Computed values

Crystal; Symmetry; Case; experiment; Method; Volume per atom [Å^3/atom]
BeB12H10; C2/c; -; -; r2SCAN; 9.1
Na2LaAcO2N2H2; C2/m; -; -; PBE0; 15.0
PtCaSiO5; Pbam; -; -; r2SCAN; 10.9
SnGe6Si; I-42m; -; -; r²SCAN+rVV10; 23.5
thallium bismuth ditelluride; R-3m; non-spin-polarized; -; r²SCAN+rVV10; 34.7
lithium copper arsenide Li2CuAs; P63/mmc; -; -; rev-vdW-DF2; 14.9
platinum tin telluride Pt6SnTe; I4mm; -; -; r2SCAN; 17.6
V2TeO7; P213; -; -; r2SCAN; 16.7
magnesium antimonate; P-31m; -; MgSb2O6 (P42/mnm): volume = 10.97 Å³/atom (diffraction); r2SCAN; 11.7
TaHfLaSrO7; Imma; -; -; r2SCAN; 14.0
scandium molybdenum oxide Sc2MoO6; P42/mnm; -; -; r2SCAN; 11.7
Hf3AgC2; P63/mmc; -; -; r2SCAN; 15.4
lanthanum cobalt oxide; P63/mmc; non-spin-polarized; LaCoO3 (Pm-3m): volume = 11.15 Å³/atom (diffraction); r2SCAN; 11.1
calcium beryllium oxide Ca12Be17O29; F-43m; -; volume = 11.89 Å³/atom (diffraction); r2SCAN; 12.2
CdNdAsO; R-3m; -; -; r2SCAN; 20.7
NiRu3Al4 intermetallic; P4/mmm; -; -; r2SCAN; 12.9
TiZn4Ge2SiN8; P21; -; -; r2SCAN; 11.3
hafnium nickel aluminum antimonide Hf2Ni2AlSb; I-42d; -; -; r2SCAN; 17.9
MgBiSbO6; P42nm; -; -; r²SCAN+rVV10; 11.9
calcite-type GaBO3; R-3c; -; volume = 8.53 Å³/atom (100 K, diffraction); r2SCAN; 8.6
barium monogermanide; P212121; -; BaGe (Cmcm): volume = 32.45 Å³/atom (diffraction); r2SCAN; 32.6
titanium oxide Ti3O4; Cmmm; -; -; r2SCAN; 10.2
Al2GeS; I-42d; -; -; HSE06; 21.9
dysprosium nickel silicide Dy2NiSi6; Cmce; -; -; r2SCAN; 17.2